Rb4BrF3 (Pm-3m) / revPBE (remark: doubtful) / hole effective mass mh* harmonically averaged over directions 3.711 m0
Si2GeSn (Pmm2), +2.25% biaxial strain in (001), no Poisson relaxation / PET-OMAD-S (machine-learned potential) / total energy per atom referenced to zero strain 10.65 meV per atom / direction-averaged in-plane stress σip (positive for tension) 3.041 GPa
CaCN2 (R-3m), P = 6 GPa / DFT-PBEsol / lattice parameter along the a axis 3.529 Å / unit-cell edge length c 14.71 Å / density 2.515 g/cm³ / mean nearest-neighbour (NN) spacing 1.516 Å / minimum first-shell coordination distance d_min of C 1.229 Å / longest C–neighbour distance in the first coordination sphere 1.229 Å; vs observed: CaCN2 (R-3m) at ambient pressure: a = 3.701, c = 14.714 Å (diffraction); CaCN2 (hexagonal, R-3m) at ambient pressure: density 2.29 g/cm³ (298 K)
CaGe2 (I4/mmm) / optB88-vdW / theoretical VBM–CBM gap 0.00 eV
alpha-alane (AlH3), biaxially strained by +0.75% in the (0001) plane / DFT-PBE / total energy per atom referenced to zero strain 0.010 meV per atom / direction-averaged in-plane stress σip (positive for tension) 0.357 GPa
Ga (Cmce), P = 20 GPa / DFT-PBEsol (remark: doubtful) / unit-cell edge length b 7.179 Å; vs observed: Ga (Cmce): a = 4.521, b = 7.662, c = 4.527 Å (293 K, on the paper's own axes)
NiSi3P4 (I-42m), -1% biaxial strain in the (001) plane / DFT-PBEsol / theoretical VBM–CBM gap 0.25 eV
rocksalt SrSe, +4.5% shear, axes [001] and [110] / PBEsol on HSE06 bands + spin-orbit coupling / spherically averaged electron mobility μn (300 K) 53.36 cm² V⁻¹ s⁻¹
Al2AsSb (P-4m2), biaxially strained by +1% in the (001) plane / DFT-PBEsol / elastic modulus C33 86.20 GPa / elastic modulus C44 42.79 GPa / total energy per atom referenced to zero strain 1.452 meV per atom / direction-averaged in-plane stress σip (positive for tension) 0.895 GPa / Hill-averaged Poisson ratio 0.262 / longitudinal sound speed in the polycrystalline material 5.101 km/s
C11b TaNi2 / DFT-PBEsol / lattice parameter along the a axis 3.135 Å / unit-cell edge length c 7.796 Å / density 12.93 g/cm³ / mean nearest-neighbour (NN) spacing 2.569 Å; vs observed: a = 3.154, c = 7.905 Å (diffraction)
YZnSn (P6_3/mmc) / DFT-PBEsol / V/N 21.7 Å^3/atom
AlGaN2 (P-4m2) / DFT-PBE / V/N 11.2 Å^3/atom